Computed values

HISS predicts that the magnesium silver chloride MgAgCl3 in P2_1/m has an electron effective mass m* of 0.40 m_e.
rVV10 predicts that a neutral Te_S center (site 1 of 2) in Mo2S2SeTe in P-6m2 (36-atom supercell, elemental reference states) has a ΔE_f of 1.10 eV.
r2SCAN+rVV10 predicts that the intermetallic Ti4Ir2Co (0001) surface in R-3m (13.8 Å thick film) has a net spin moment of 0.16 μB per atom.
PET-OMAD-S (machine-learned potential) gives the intermetallic BaSr4Zn (101) surface in P4/mmm (11.6 Å thick film) a surface energy of 0.36 J/m2.
r²SCAN predicts that a neutral C_i center in intermetallic VCr3 in Cmcm (V-rich case, periodic cell with 32 atoms) has a ΔE_f of 0.72 eV.
GGA-PBEsol predicts that the intermetallic Hf4CuZn (110) surface in P4/mmm (6.7 Å thick film) has a surface energy of 2.08 J/m2.
r2SCAN+rVV10 predicts that a S_Se center (site 1 of 2) in cadmium selenide CdSe in Pmmn (1 of 12 replaced) has a ΔE_sub of -0.23 eV.
r²SCAN predicts that a neutral V_Sr center in intermetallic Sr2CaZn3Sn4 in P-4m2 (30-atom supercell) has a density of states N(E) averaged over approximately E_F ± 0.4 eV of 0.331 states/eV per atom.
HISS predicts that a (100) slab of strontium palladium manganese germanide SrPdMnGe2 in I-4m2 (6.4 Å thick film) has a calculated energy band gap of 0.00 eV.
GGA-PBEsol predicts that a (100) film of rubidium nickel oxide Rb3NiO2 (thickness of about 9 Å, with substitution of the outermost Rb by K) has an average nearest-neighbor distance of 2.160 Å, a z_max − z_min of the atomic positions of 7.205 Å and a distance from a substituent to the closest unsubstituted atom of the slab of 2.414 Å.
LDA predicts that a (001) slab of calcium rhodium nitride Ca2RhN2 in I4/mmm (6.1 Å thick film) (remark: doubtful: it includes the strain energy of another functional's geometry) has a surface energy of 1.04 J/m2.
GGA-PBEsol gives a neutral Ru-on-Li antisite in LiSr2RuO6 in Fm-3m (40-atom cell, from the pure elements) a ΔE_f of 0.50 eV.
LDA gives the triclinic CuWO4 (110) surface (3.4 Å thick film) (remark: not the ground state; doubtful: it includes the strain energy of another functional's geometry) a surface energy of 0.68 J/m2.
r²SCAN gives a neutral S_P center in CoPS in Pmn2_1 (24-atom supercell) a total magnetic moment per cell of 0.952 Bohr magnetons and a maximum local spin moment of 0.435 Bohr magnetons.
In the lab, Nb5Ga3 (I4/mcm) shows a volume of 16.78 Å³/atom (diffraction). GGA-PBEsol predicts that intermetallic Nb5Ga3 in I4/mcm has a volume per atom of 16.5 A^3/atom.
PET-OMat-S+D3(BJ) (machine-learned potential) predicts that the cadmium zinc sulfide Cd4ZnS5 in R3m has an E_f of -0.70 eV atom⁻¹.
MACE-MPA-0 (machine-learned potential) gives the beryllium mercury lead sulfide BeHg2PbS4 in P-42m an E_f of -0.33 eV atom⁻¹.
r²SCAN gives Li substituting for Ag (4-fold site) in Sr2Ag3ZnAl4 in C222 (1 in 9) a unit-cell parameter a of 6.345 Å, a b lattice parameter of 6.309 Å, a cell length c of 10.87 Å, an avg. dopant–NN distance (4 neighbors) of 2.692 Å and a relative change in mean atomic volume of 0.255 %.
optB88-vdW predicts that a sheet of InGa2Te2Se in Cm (1-layer-thick film) has a CBM depth below vacuum of 3.66 eV.
HISS gives the (001) surface of InCrO3 in Pnma (7.7 Å film) (remark: not the ground state) a calculated energy band gap of 3.35 eV.
HSE03 gives a neutral V_Al center in aluminum tin sulfide AlSnS2 in R-3m (28-atom supercell) (remark: doubtful: the average over energy may be far from the value at the Fermi level itself, and can even change the other way) a density of states N(E) averaged over approximately E_F ± 0.4 eV of 0.062 states/eV per atom.
WC predicts that the barium tin oxide BaSn2O3 in Imma has a hole effective mass (harmonic mean over directions) of 0.330 m_e.
SevenNet-0 (machine-learned potential) predicts that Sr2Ti2AsSbOF2 in I4mm has a shear modulus (VRH average) of 31.35 GPa, a VRH Young's modulus of 82.14 GPa, a C11 of 155.7 GPa, a C12 of 72.66 GPa, a C13 of 45.20 GPa and a C33 of 73.38 GPa.
MACE-MPA-0 (machine-learned potential) gives the SrSiO3 (010) surface in Pna2_1 (11.3 Å thick film) a surface energy of 0.66 J/m2.
HSE predicts that a neutral Se vacancy (next to 2 Mo and 1 W) in WMo3S4Se4 in Pmm2 (24-atom cell, from the pure elements) (remark: doubtful: it includes the strain energy of another functional's geometry) has a ΔE_f of 3.11 eV.
r2SCAN+rVV10 predicts that Zr2N2O in C2/m has a calculated width of the largest electronic gap close to E_F of 1.996 eV and a calculated energy separation between the highest filled and lowest empty states of 1.996 eV.
r²SCAN gives a (10-10) slab of hafnium titanium nitride HfTiN2 in P-3m1 (8.9 Å thick film) an electron work function of 3.86 eV.
PBEsol+SOC gives a B_Si center (site 1 of 2) in CuInSi2O6 in R3 (1 of 8 replaced) a total magnetic moment per cell of 0.992 Bohr magnetons, a maximum local spin moment of 0.313 Bohr magnetons and a largest absolute orbital contribution to an atom's magnetic moment of 0.099 Bohr magnetons.
LDA predicts that a neutral V_Sn center (next to 2 S and 4 Se) in Sn2Ge3S2Se3 in Cm (50-atom supercell, elemental reference states) (remark: doubtful: it includes the strain energy of another functional's geometry) has a ΔE_f of 0.67 eV.
WC gives the (110) surface of Zr4NO in I41md (5.4 Å film) an electron work function of 2.81 eV.
r²SCAN gives an Ag_Rh center in intermetallic HfRh4Zn2Al in P4/mmm (1 of 16 replaced) a unit-cell parameter a of 4.284 Å, a cell length c of 6.220 Å, an avg. dopant–NN distance (14 neighbors) of 2.851 Å and a relative change in mean atomic volume of 0.870 %.
LDA predicts that intermetallic Hf3ZrIr4Sn4 in Pm (remark: doubtful: it includes the strain energy of another functional's geometry) has an E_f of -0.54 eV atom⁻¹.